| Compound | Space group | Case | Theory | Remark | Result | measured |
|---|---|---|---|---|---|---|
| In2PAs | R3m | - | HSEsol | - | calculated direct gap E_g,dir 0.487 eV | - |
| AgAl3 | Pm-3m | - | GGA-PBE | - | density of states within about 0.2 eV of the Fermi energy 0.335 states/eV per atom; ⟨v_F⟩ 13.35 10⁵ m/s | - |
| Co3GeSnS2 | R-3m | biaxially strained by -1% in the (0001) plane | GGA-PBEsol | - | perpendicular strain ε_⊥ along the (0001) normal 0.737 % | - |
| Co3Ag | Imm2 | - | GGA-PBEsol | - | magnetization M 1.22 Bohr magnetons per atom | - |
| FePtNi6 | P4/mmm | biaxially strained by +4.5% in the (001) plane | EAM (force field) | - | energy difference ΔE with respect to the unstrained lattice 13.75 meV per atom; mean biaxial stress (tension positive) 3.154 GPa | - |
| KF | Fm-3m | +1% uniaxial strain along [111] | GW (G0W0 from LDA) | - | calculated band gap E_g 10.15 eV | unstrained KF (rock-salt, Fm-3m): band gap = 11.0 eV (approximate) |
| GeSi9 | I-4m2 | - | r²SCAN | - | calculated direct gap E_g,dir 0.698 eV | - |
| Ba3Cr2O8 | R-3m | - | r²SCAN | doubtful | density of states within about 0.4 eV of the Fermi energy 0.401 states/eV per atom; DOS spin polarization near E_F 100 % | - |
| GeSi2N4 | R3m | external pressure of 2.5 GPa | DFT-LDA | - | lattice parameter along the a axis 5.536 Å; cell parameter along the c axis 13.63 Å; density ρ 5.090 g/cm³; average nearest-neighbor distance 1.830 Å; minimum distance from Ge to its nearest neighbors 1.835 Å; distance from germanium to the furthest atom in its first coordination sphere 1.954 Å | - |
| Ga4As3Sb | Pmm2 | - | GGA-PBEsol | - | V/N 24.1 Å³/atom | - |
| MnS2 | Pnnm | +1.5% [100] uniaxial strain, lateral dimensions fixed | GGA-PBEsol | - | calculated band gap E_g 0.00 eV | unstrained MnS2 (Pa-3): band gap = 2.0 eV (approximate value quoted from Zhou et al.) |
| Ba3SrV4O12 | Pmmm | - | PBE+U | - | maximum site-projected spin moment 1.190 μB | - |
| TaWCN | P3m1 | - | GGA-PBEsol | - | density of states within about 0.2 eV of the Fermi energy 0.089 states/eV per atom; Hill shear modulus 263.8 GPa; Young's modulus (Voigt–Reuss–Hill average) 642.0 GPa; elastic stiffness c11 687.0 GPa; elastic stiffness c12 236.1 GPa; elastic stiffness c13 167.8 GPa | - |
| wurtzite HgS | P6_3mc | with the lattice vectors of CdS | GGA-PBE | - | calculated band gap E_g 0.00 eV | unstrained HgS (P3221): band gap = 2.0 eV |
| SrCaCu2Sb2 | P-3m1 | -2% uniaxial strain parallel to [0001] | GGA-PBE | - | V/N 24.8 Å³/atom | - |
| CaHfO2S | P4/mmm | external pressure of 3 GPa | GGA-PBEsol | - | V/N 16.4 Å³/atom | - |
| Ag2PdSn | Pm | biaxially strained by -0.5% in the (100) plane | r²SCAN | - | V/N 17.7 Å³/atom | - |
| ZnTlGaO4 | R3m | - | GGA-PBEsol | doubtful: the gap is so narrow that the bands may be inverted | hole eff. mass (directional harmonic avg.) 0.428 m₀ | - |
| GeSi4 | C2/m | +2% uniaxial strain parallel to [010] | GGA-PBE | - | hole eff. mass (directional harmonic avg.) 0.211 m₀; energy difference ΔE with respect to the unstrained lattice 3.798 meV per atom; tension-positive uniaxial stress 2.899 GPa | - |
| Fe4N | R-3m | - | GGA-PBEsol | - | density of states within about 0.2 eV of the Fermi energy 1.053 states/eV per atom; DOS spin polarization near E_F 2.66 %; ΔE (vs. P-43m phase) -158.7 meV per atom | - |
| NaLi3S2 | Fd-3m | - | MACE-MPA-0 (machine-learned potential) | - | V/N 17.4 Å³/atom | - |
| MgCu2-type BaPd2 | - | - | TPSS | - | calculated band gap E_g 0.00 eV | - |
| LuLaRu6Sn4 | P6/mmm | external pressure of 3 GPa | GGA-PBEsol | - | DOS spin polarization near E_F -6.37 %; maximum site-projected spin moment 0.201 μB | - |
| Li4Co3OF8 | Cm | biaxially strained by +2% in the (100) plane | GGA-PBEsol | - | maximum site-projected spin moment 2.542 μB; energy difference ΔE with respect to the unstrained lattice 3.796 meV per atom; mean biaxial stress (tension positive) 3.192 GPa | - |
| fluorite-type CoSi2 | Fm-3m | -0.5% uniaxial strain parallel to [111] | r²SCAN | - | lowest zone-center optical phonon frequency (negative if imaginary) 340.8 cm⁻¹ | - |
| AlB3N2P2 | Pmm2 | - | PBE+D3(BJ) | - | V/N 13.2 Å³/atom | - |
| LaAlO3 | P3m1 | - | SevenNet-0+D3(BJ) (machine-learned potential) | - | lowest zone-center optical phonon frequency (negative if imaginary) 98.81 cm⁻¹ | - |
| ZnSnO3 | C2/m | - | PBE0@PBE | - | calculated direct gap E_g,dir 3.339 eV | ZnSnO3 (R-3): band gap = 3.7 eV (powder, optical absorption) |
| BiSb3Se2Te3S | Cm | [010]–[100] shear strain: +1.2% | revPBE+D3(BJ) | - | energy difference ΔE with respect to the unstrained lattice 0.460 meV per atom; τ 0.432 GPa | - |
| 2H-CuGaO2 | P63/mmc | - | GW (G0W0 from PBE) | - | calculated band gap E_g 2.10 eV | CuGaO2 (delafossite): optical gap = 3.6 eV (direct absorption edge) |
| LuScSi2O7 | C2 | biaxially strained by +0.8% in the (010) plane | GGA-PBEsol | - | V/N 12.0 Å³/atom | - |
| HfTi3NbN5 | R3m | biaxially strained by -1% in the (0001) plane | GGA-PBE | - | lattice parameter along the a axis 3.043 Å; cell parameter along the c axis 37.98 Å; density ρ 7.931 g/cm³; average nearest-neighbor distance 2.149 Å; minimum distance from Hf to its nearest neighbors 2.212 Å; distance from hafnium to the furthest atom in its first coordination sphere 2.214 Å | - |